Computed values

DFT-PBEsol run on Y2RhSi (Amm2) finished: density of electronic states g(E) within roughly 0.2 eV on either side of the Fermi level = 0.719 states/eV per atom, Fermi-surface average of v_F = 2.969 10⁵ m/s, isotropic shear modulus μ (Hill approximation) = 30.20 GPa, E_VRH = 81.75 GPa, Poisson's ratio (Hill) = 0.353, polycrystalline longitudinal sound velocity = 4.692 km s⁻¹
LC-ωPBE+SOC run on RbMg4Sb3 (P4/mmm), at 4 GPa finished: average volume per atom = 27 Å³/atom
rVV10 run on Mg3CdAt8 (I-42m) (remark: doubtful) finished: m_h* (harmonic average over directions) = 0.562 m_0
LC-ωPBE run on magnesium telluride (MgTe) (R3m), pressurized to 2 GPa finished: computed energy gap = 8.1 eV; vs lab value: MgTe (phase not stated) at ambient pressure: band gap 3.49 eV
DFT (LDA) run on V2Al3 (C2/m) (remark: doubtful: it includes the strain energy of another functional's geometry) finished: heat of formation = -0.2 eV/atom
DFT-HSE06 run on MnP-type nickel monosilicide (Pnma), +1% uniaxial deformation along [100] (remark: without LO-TO splitting) finished: highest optical phonon frequency at Γ = 425 1/cm; vs lab value: NiSi (Pnma): highest zone-centre phonon 398 cm⁻¹ (film, Raman scattering at room temperature)
DFT-HSE06 run on Sr4GeTeI2 (P2/m), -3% uniaxial deformation along [100] finished: computed energy gap = 0.8 eV
MACE-MPA-0 (machine-learned potential) run on TiAu4 (I4/m), -1.5% uniaxial deformation along [100] (remark: without LO-TO splitting) finished: highest optical phonon frequency at Γ = 180 1/cm